First-principles data

| Formula | Symmetry | System | Functional | Remark | Result | experiment |
|---|---|---|---|---|---|---|
| CoSc2Ta | Imm2, #44 | biaxially strained by +1% in the (010) plane | PBEsol+DMFT | - | computed band gap 0.00 eV | - |
| Hg3ZnTe4 | R3m | - | LDA | - | elastic constant C44 15.08 GPa; Poisson's ratio (Hill average) 0.362; longitudinal speed of sound in a polycrystal 3.165 km/s; transverse speed of sound in a polycrystal 1.472 km/s; elastic Debye temperature 155.2 K | - |
| PdPtNi2Si4 | P1 | P1 order with 67% unlike pairs | r2SCAN | - | energy of formation -0.53 eV/atom | - |
| CTe2 | P41212 | at 2 GPa | r²SCAN+rVV10 | - | density 6.441 g/cm³; mean distance to the nearest neighbour 2.186 Å; shortest distance from Te to another atom 2.186 Å | - |
| CuC2N3 | Cmcm | -1% uniaxial strain along [001] | PBEsol+D3(BJ) | - | computed smallest direct gap 2.770 eV | - |
| ordered GaTe0.25S0.75 | Pm, #6 | shear strain of +1.12% between the [100] and [010] directions | HSE06+D3 | - | mean electron mass 0.24 m_e | - |
| CrAl | Pm-3m | - | HSEsol | - | net moment 0.00 μB/atom | - |
| C5H5Cl3Ti | P2_1/m, #11 | at 0.5 GPa | r²SCAN+D3(BJ) | - | volume 13.5 Å³/atom | C5H5Cl3Ti (P21/m) at ambient pressure: volume = 14.71 Å³/atom (296 K, diffraction) |
| barium tin oxide | R-3m, #166 | - | rigid-ion Morse (force field) | - | shear modulus (Hill average) 44.13 GPa; Young's modulus (Hill average) 115.1 GPa; elastic constant C11 159.7 GPa; elastic constant C12 58.65 GPa; elastic constant C13 54.64 GPa; elastic constant C33 236.4 GPa | BaSnO3 (Pm-3m): Young's modulus = 244 GPa (ceramic, 298 K, 95% dense); BaSnO3 (cubic, Pm-3m): shear modulus = 99.9 GPa (ceramic) |
| AgPt4Zn3 | I4/mmm | - | r2SCAN | - | reflectance at 589 nm 53.94 %; refractive index at 589 nm 2.562; extinction coefficient at 589 nm 3.092; refractive index at 193 nm 1.693; extinction coefficient at 193 nm 1.624 | - |
| silicon dioxide | Cc, #9 | shear strain of +4.5% between the [010] and [001] directions | PBEsol | - | energy relative to the unstrained cell 2.342 meV/atom; shear stress 1.076 GPa | - |
| Zr4C3P | R-3m | - | PBEsol | - | elastic constant C33 369.3 GPa; elastic constant C44 168.5 GPa; Poisson's ratio (Hill average) 0.214; longitudinal speed of sound in a polycrystal 7.903 km/s; transverse speed of sound in a polycrystal 4.768 km/s; elastic Debye temperature 651.7 K | - |
| AlB2-type zirconium boride | P6/mmm, #191 | uniaxially strained by +2% along [0001] | HSE06 | - | density of states within about 0.2 eV of the Fermi level 0.080 states/eV per atom; energy relative to the unstrained cell 5.325 meV/atom; uniaxial stress, positive in tension 8.299 GPa | - |
| ordered BeSnP1.5Sb0.5 | C2, #5 | at the lattice parameters of Be2Sn2P3As | QSGW | - | computed band gap 0.91 eV | - |
| ordered TiTa0.5Nb2.5 | P4_2/mmc, #131 | - | PBEsol | - | computed band gap 0.00 eV | - |
| ordered ZnSn0.75Si0.25P2 | C2, #5 | biaxially strained by -1.2% in the (001) plane | r2SCAN | - | volume 21.3 Å³/atom | - |
| HfIrIn5 | P4/mmm | - | PET-MAD-S 1.6 (machine-learned potential) | without LO-TO splitting | top optical phonon 182 cm-1 | - |
| ordered Cu2Si0.5Ge0.5S3 | P1, #1 | - | GW (G0W0@r²SCAN) | - | computed smallest direct gap 1.162 eV | - |
| Se4VZn2 | I-4, #82 | biaxially strained by +2.4% in the (001) plane | r2SCAN | - | net moment 0.14 μB/atom | - |
| C7H10Se5 | P1, #1 | - | r²SCAN+rVV10 | doubtful | mean electron mass 3.82 m_e | - |
| V2SiGe | Pmmm | - | revTPSS | - | computed band gap 0.00 eV | - |
| Ti2Al7 | Fmmm | - | EAM (force field) | - | volume 17.5 Å³/atom | - |
| 2Ha-tantalum(IV) selenide | - | uniaxially strained by -1% along [11-20] | OFR2 | - | density of states within about 0.2 eV of the Fermi level 0.814 states/eV per atom | - |
| CoFe3Pd4 | P4/mmm, #123 | - | EAM (force field) | without LO-TO splitting | top optical phonon 249 cm-1 | - |